gamma′-NiFe3N
functional: PBE
volume: 10.8 Å³/atom

orthorhombic Pd2Pt2Fe3Mn in Pmmm, #47
functional: PET-OMat-S (machine-learned potential)
volume: 14.1 Å³/atom

tetragonal NaInO in P4/mmm, #123
functional: PBEsol
volume: 16.6 Å³/atom

hexagonal Ga2Ca in P63/mmc, #194, at 1 GPa
functional: PBE
volume: 21.3 Å³/atom

orthorhombic nickel monosilicide in Pmmn, #59, ε_biax = +3.6% in the (001) plane
functional: PET-OMAD-S (machine-learned potential)
volume: 11.9 Å³/atom
experimental value: unstrained NiSi (Pnma): volume = 12.09 Å³/atom (diffraction)

orthorhombic VTa2Si6 in C222, #21
functional: MACE-MPA-0 (machine-learned potential)
volume: 14.0 Å³/atom

trigonal SnZrHfS6 in P3m1, #156, ε_biax = +1% in the (0001) plane
functional: PBE+D3(BJ)
volume: 22.3 Å³/atom

RuCo2NiSi8 in P4/mmm, at 4 GPa
functional: LDA
volume: 12.7 Å³/atom

monoclinic hafnium tetrachloride in P2/c, #13
functional: PBE+D3(BJ)
volume: 27.4 Å³/atom
experimental value: volume = 27.35 Å³/atom (diffraction)

tetragonal NiCoSi4 in P4/mmm, #123, uniaxial strain ε = +0.75% along [100]
functional: PBE
volume: 13.0 Å³/atom

monoclinic PdGdKO3 in C2/m, #12
functional: PBE+U
volume: 15.7 Å³/atom
experimental value: volume = 15.04 Å³/atom (294 K, diffraction)

trigonal Cd2Sb2Te5 in P-3m1, #164
functional: LDA
volume: 29.0 Å³/atom

monoclinic ordered MoSSe0.25Te0.75 in Cm, #8, ε_biax = -1.6% in the (100) plane
functional: SevenNet-l3i5+D3(BJ) (machine-learned potential)
volume: 19.6 Å³/atom

orthorhombic Cd2SeSO8 in Amm2, #38, ε_biax = -0.8% in the (001) plane
functional: PBE
volume: 14.4 Å³/atom

w-boron arsenide, ε_biax = -2% in the (0001) plane
functional: CHGNet 0.3.0 (machine-learned potential)
volume: 13.9 Å³/atom
experimental value: unstrained BAs (F-43m): volume = 13.63 Å³/atom (diffraction)

tetragonal ditantalum silicide in I4/mcm, #140
functional: PET-OMat-S (machine-learned potential)
volume: 16.2 Å³/atom